Calculations on Ti2AsSe2 [R-3m] with r²SCAN+rVV10 (remark: metallic, and in good metals electrons carry most of the heat) yield a B/G ratio of 1.64, a longitudinal sound velocity of 4.13 km s⁻¹, a transverse speed of sound of 2.40 km s⁻¹, a mean acoustic wave velocity of 2.66 km s⁻¹, a θ_Debye of 291 K and a theoretical minimum κL of 0.67 W/(m K). Calculations on Ni2CuZn4 [I4/mmm, tetragonal] with r2SCAN yield an electric field gradient Vzz at Ni of -1.65 ×10²¹ V/m², a quadrupole asymmetry parameter for nickel of 0.27, a Ni quadrupolar coupling magnitude of 6.46 MHz, a highest zero-field quadrupole resonance frequency of the Ni nuclei of 3.27 MHz, an electric field gradient Vzz at Cu of 4.05 ×10²¹ V/m² and a quadrupole asymmetry parameter for copper of 0.00. With r2SCAN, we obtain for Cu8In3Sn [P3m1] a mean net atomic charge of Cu from Bader analysis of -0.18 e, a mean net atomic charge of In from Bader analysis of 0.40 e and a mean net atomic charge of Sn from Bader analysis of 0.22 e. With r2SCAN, we obtain for Ba2Cu3InGe4 [P-4m2, tetragonal] an In quadrupolar coupling magnitude of 93.0 MHz and a highest zero-field quadrupole resonance frequency of the In nuclei of 15.5 MHz. Calculations on PtAuSb [C2/m, monoclinic] with r2SCAN yield a spectral width of the hyperbolic regime of 0.00 eV and an absorptive part ε2 of the interband dielectric function averaged from 800 to 2500 nm of 54. With r2SCAN, we obtain for LaAg2Al [Pnma, orthorhombic] a PDOS(EF) of lanthanum 5d orbitals per eV per atom of La of 1.11, a PDOS(EF) of lanthanum 4f orbitals per eV per atom of La of 0.090, a PDOS(EF) of silver 4d orbitals per eV per atom of Ag of 0.055 and a PDOS(EF) of aluminum 3p orbitals per eV per atom of Al of 0.56. With GW (G0W0 from r²SCAN), we obtain for ordered W0.5Mo0.5Se2 [P-6m2, hexagonal] a calculated minimum direct energy gap of 1.68 eV, a Z_VBM of 0.75, a QP renormalization factor Z_CBM of 0.76, a calculated band-gap energy (incl. SOC) of 1.29 eV and a calculated minimum vertical band gap in the presence of SOC of 1.42 eV. Experiment gives W0.5Mo0.5Se2 (monolayer, P63/mmc) an optical gap of 1.57 eV (monolayer, 300 K, photoluminescence). Experiment gives W0.5Mo0.5Se2 (alloy, P63/mmc) a smallest direct gap of 1.56 eV (optical absorption at room temperature). Calculations on Pt3AgAu2 [P-3m1, trigonal] with r2SCAN yield a NN Ag–Ag separation of 2.81 Å, a NN Au–Au separation of 2.81 Å and a NN Pt–Pt separation of 2.81 Å. With r²SCAN+rVV10, we obtain for RbY2InSe4 [P-6m2, hexagonal] a pressure derivative of the band gap of -114 meV/GPa, a calculated hydrostatic deformation potential of the gap (dE_g/dlnV) of 4.78 eV, a calculated volume deformation potential of the minimum direct band gap of 4.58 eV and a B of 42.1 GPa. With r2SCAN, we obtain for Ra3In4O9 [R-3m] a V/N of 16 A^3/atom. With r2SCAN, we obtain for Nb6VRu [I4/mmm, tetragonal] a shear modulus μ of 60.7 GPa, a Young's modulus E of 164 GPa, a ν of 0.35, a crystallographic density Dx of 8.75 g/cm³, a B of 186 GPa and an AU of 0.39. With r²SCAN+U, we obtain for Be3Mn4Si3O12Se [P-43n] a mean net atomic charge of Be from Bader analysis of 1.77 e, a mean net atomic charge of Mn from Bader analysis of 1.46 e, a mean net atomic charge of Si from Bader analysis of 3.32 e, a mean net atomic charge of O from Bader analysis of -1.66 e and a mean net atomic charge of Se from Bader analysis of -1.21 e.